Computed values

compound & symmetry & system & experimental value & theory & calculated band gap [eV] \\
\hline
rhombohedral HfSeH$_2$ & #160 & -2.25% biaxial strain in the (0001) plane, other dimensions held & - & DD-r2SCANH & 0.98 \\
rhombohedral HfSc$_2$MgO$_6$ & #148 & - & - & DD-PBE0+SOC & 7.30 \\
tetragonal Ga$_2$Au$_5$Ag & #139 & - & - & DFT-r2SCAN & 0.00 \\
tetragonal Rh$_2$CaSrGe$_2$ & #99 & - & - & vdW-DF2 & 0.00 \\
gamma-TaNO & - & -1.6% biaxial strain in the (001) plane & unstrained TaNO (C2/m): optical gap 2.15 eV (roughly, at an unstated temperature) & DFT-HSE06 & 3.43 \\
B2 RuAl & #221 & - & band gap 0 eV (metallic, no gap) & DFT-HSE06 & 0.00 \\
cubic TlPdTiLi & #216 & on the lattice of LiTiPdAl & - & DFT-HSE06 & 0.99 \\
Al2ZnSnN4 & Pm & on the lattice of Sc2ZnSnN4 & - & DFT-PBEsol & 0.51 \\
orthorhombic yttrium oxyorthogermanate (Y$_2$GeO$_5$) & #36 & on the lattice of Bi2GeO5 & - & DFT-HSE06 & 4.35 \\
hexagonal SnCuHf & #186 & +2% uniaxial strain along [1-100] & - & DFT-HSE06 & 0.00 \\
orthorhombic gallium vanadate (GaVO$_4$) & #63 & on the lattice of AlVO4 & - & DD-r2SCANH & 5.76 \\
monoclinic AlZnCuSe$_3$ & #8 & - & - & DFT-HSE06 & 1.74 \\